Simulation summary

Formula  Space group  System  Method  Remark  Result  experiment
MgPbHfTiO6  F-43m  -  PBEsol+U  -  calculated smallest direct gap 1.785 eV  -
Pt3Cu  Pmmm  -  DFT-r2SCAN  doubtful: it includes the strain energy of another functional's geometry  formation energy -0.1 eV/atom  -
ZrHfAl₄C₅  #160  -  rSCAN  doubtful: it includes the strain energy of another functional's geometry  formation energy -0.6 eV/atom  -
MgKSb  #129  (001)-plane biaxial strain: -1%  DFT (LDA)  -  volume 29 Å³/atom  unstrained MgKSb (P4/nmm): volume = 31.65 Å³/atom (diffraction)
In2GaAlN4  Cm  -  HSE06@PBE  -  calculated smallest direct gap 1.770 eV  -
HfZr₂Pb₃O₉  #6  in the Pb₃Zr₂TiO₉ lattice  DFT-HSE06  -  calculated band gap 3.5 eV  -
Al₂Sc₅P₇  #12  -  DFT-PBE  -  formation energy -1.2 eV/atom  -
alpha-lead(II) oxide  #129  -  rev-vdW-DF2  -  mean electron effective mass 0.32 m_e  -